Computed values

PtNi (space group R3̄m, No. 166), +0.5% biaxial strain in the (11-20) plane; SevenNet-l3i5 (machine-learned potential); volume: 13.6 Å³/atom
BaSrAg₂S₂Se (space group Cm, No. 8), at 2 GPa; HSE06 hybrid DFT; computed band gap: 1.89 eV
Mo2RuAl3 (space group P63/mmc); HSE06 hybrid DFT; computed band gap: 0.00 eV
2H-SnS₂, +2.4% uniaxial strain along [11-20], other dimensions held; r2SCAN+D3(BJ) (remark: without LO-TO splitting); highest zone-center phonon frequency: 337 cm-1; vs observed: unstrained SnS2 (P-3m1): highest zone-centre phonon = 339 cm⁻¹ (single crystal, room-temperature far-infrared reflectivity)